Calculated properties

Within DFT (PBEsol), Ga2InP3 (space group I-4m2) is found to have a calculated electronic band gap of 1.14 eV.
Within PET-OMat-S+D3(BJ) (machine-learned potential), ordered In0.25Ga0.75Se0.75S0.25 (space group P3m1) (-1% biaxial strain in the (0001) plane) is found to have a lowest ω_opt(Γ) (< 0 if imaginary) of 19.41 cm-1.
Experiment gives LiCl (rock salt, Fm-3m) at ambient pressure a band gap of 9.4 eV (mostly low-temperature values). rock-salt lithium chloride (at 6 GPa) was studied in HSE06 hybrid DFT, where its calculated lowest direct band-gap energy E_dir equals 8.634 eV.
As measured, YAlO3 (GdFeO3-type perovskite, Pnma) has a bulk modulus of 192 GPa (isothermal, from high-pressure compression). Within SevenNet-l3i5 (machine-learned potential), yttrium monoaluminate (space group P3m1) is found to have a K0 of 84 GPa.
Within HSEsol, cubic BiRb3 (+1.5% uniaxial strain along [111], other dimensions held) is found to have a calculated lowest direct band-gap energy E_dir of 0.546 eV.
Experimentally, GdTaO4 (P2/c) has a volume of 12.61 Å³/atom (diffraction). M'-gadolinium orthotantalate was studied in PBE+U, where its atomic volume equals 13.0 Å³ per atom.
Within PET-MAD-S 1.6 (machine-learned potential), Sn7Si5 (space group C2) is found to have a K0 of 54 GPa.
Within MS2, TiPbBr6 (space group R3) is found to have a calculated electronic band gap of 1.69 eV.
MgPdSr2O4 (space group P4/mmm) was studied in SevenNet-0 (machine-learned potential), where its enthalpy of formation equals -1.75 eV/atom.
ordered PbS0.875Se0.125 (space group P2/m) (+0.75% biaxial strain in the (001) plane) was studied in MACE-MPA-0 (machine-learned potential), where its E_strained − E_unstrained equals 0.634 meV per atom and its mean in-plane stress σ∥ (positive = tensile) equals 0.487 GPa.
Hg5CdTe6 (space group Pm) was studied in Stillinger-Weber (force field), where its lowest ω_opt(Γ) (< 0 if imaginary) equals 32.81 cm-1.
HfSi2O6 (space group C222) (-2.4% biaxial strain in the (100) plane, other dimensions held) was studied in DFT (PBE), where its CBM effective mass equals 0.56 mₑ.
Measurements on GaN (P63mc) find a band gap of 3.4 eV (bulk). gallium mononitride (space group P63/mmc) was studied in HSE06@PBE, where its calculated electronic band gap equals 2.30 eV.
As measured, unstrained AlAs (F-43m) has a volume of 22.67 Å³/atom (diffraction). Within WC, zinc-blende AlAs (space group F-43m) (+2% biaxial strain in the (111) plane) is found to have an atomic volume of 24.0 Å³ per atom.
H2MnFeO4 (space group Pmc21) (at 4 GPa) was studied in r2SCAN meta-GGA, where its atomic volume equals 8.2 Å³ per atom.
Within r2SCAN meta-GGA, HfZrTiN3 (space group P3m1) (+2.4% biaxial strain in the (0001) plane, other dimensions held) is found to have an average nearest-neighbor distance of 2.235 Å, a smallest first-neighbour distance of nitrogen of 2.191 Å and a longest N–X distance (X = first-shell neighbor) of 2.352 Å.
Measurements on unstrained CsGeBr3 (R3m) find a highest zone-centre phonon of 160 cm⁻¹ (powder, unpolarised Raman). Within DFT (PBE), rhombohedral cesium tribromogermanate (space group R3m) (-2% biaxial strain in the (0001) plane) (remark: without LO-TO splitting) is found to have an ω_max(Γ) of 177 cm-1.
Within DFT (PBEsol), a sheet of TiSe2 (+1.5% biaxial strain in its plane) is found to have an average nearest-neighbor distance of 2.541 Å, a distance between the outermost atomic planes of 3.063 Å, a smallest first-neighbour distance of selenium of 2.541 Å and a longest Se–X distance (X = first-shell neighbor) of 2.541 Å.
ordered Hf0.25Ti0.75Si0.75Ge0.25 (space group Pm) (-1.6% biaxial strain in the (010) plane) was studied in PET-OMAD-S (machine-learned potential), where its atomic volume equals 15.1 Å³ per atom.
As measured, ScN (Fm-3m) has a Debye temperature of 721 K. h-scandium(III) nitride was studied in PET-MAD-S 1.6 (machine-learned potential), where its polycrystalline shear modulus in the Voigt-Reuss-Hill approximation equals 67.91 GPa, its Hill Young's modulus EH equals 177.8 GPa, its Hill-averaged Poisson ratio equals 0.309, its polycrystalline P-wave velocity equals 8.172 km s⁻¹, its transverse elastic wave velocity in the polycrystal equals 4.298 km s⁻¹ and its Debye temperature (elastic) equals 603.7 K.
AsVO4 (space group Cmcm) was studied in HSE06 hybrid DFT, where its calculated electronic band gap equals 2.97 eV.
NiCoGeSi (space group Pm) (-1.6% uniaxial strain along [100]) was studied in DFT (PBE), where its lattice parameter a equals 5.193 Å, its cell length b equals 3.344 Å, its unit-cell edge length c equals 5.870 Å, its density equals 7.115 g/cm³, its average nearest-neighbor distance equals 2.306 Å and its smallest first-neighbour distance of silicon equals 2.271 Å.
Experimentally, Sb (R-3m) has a volume of 30.20 Å³/atom (diffraction). Within PET-MAD-S 1.6 (machine-learned potential), Sb (space group I41/amd) is found to have an atomic volume of 28.8 Å³ per atom.
Within PBE+D3(BJ), magnesium diiodide (space group R-3m) (-1.6% biaxial strain in the (0001) plane) is found to have an out-of-plane strain ε⊥ for the (0001) orientation of 0.850 %.
Within RPBE, Os2AuZn4Ga (space group R-3m) is found to have an atomic volume of 15.1 Å³ per atom.
In experiments on Si3N4 (amorphous), the electron mass is 0.5 m_e (film, approximate value). Within SCAN, beta-trisilicon tetranitride (+2.25% biaxial strain in the (11-20) plane) is found to have a CBM effective mass of 0.49 mₑ.
Within DFT (PBEsol), B2 cobalt monoaluminide (+1% biaxial strain in the (110) plane, other dimensions held) is found to have a density of states within about 0.2 eV of the Fermi energy of 0.469 states/eV per atom and a Fermi-surface average of vF of 3.012 10⁵ m/s.
Within r2SCAN+rVV10, Ga3ScO6 (space group P-3m1) (remark: doubtful: it includes the strain energy of another functional's geometry) is found to have an enthalpy of formation of -2.56 eV/atom.
ordered W0.5Mo0.5 (space group Cmmm) (+0.8% biaxial strain in the (100) plane) was studied in CHGNet 0.3.0 (machine-learned potential), where its E_strained − E_unstrained equals 1.855 meV per atom and its mean in-plane stress σ∥ (positive = tensile) equals 2.215 GPa.
Measurements on unstrained WRb2Cl6 (Fm-3m) find a volume of 27.42 Å³/atom (293 K, diffraction). vacancy-ordered double perovskite WRb2Cl6 (space group Fm-3m) (-1% biaxial strain in the (111) plane) was studied in DFT (PBEsol), where its atomic volume equals 25.9 Å³ per atom.
MoZrN2 (space group C2/m) (+1.6% biaxial strain in the (001) plane) was studied in PET-MAD-S 1.6 (machine-learned potential), where its E_strained − E_unstrained equals 6.626 meV per atom and its mean in-plane stress σ∥ (positive = tensile) equals 5.717 GPa.
HfSnS2Se2 (space group P2/m) (+1% biaxial strain in the (100) plane) was studied in RPBE, where its calculated electronic band gap equals 0.00 eV.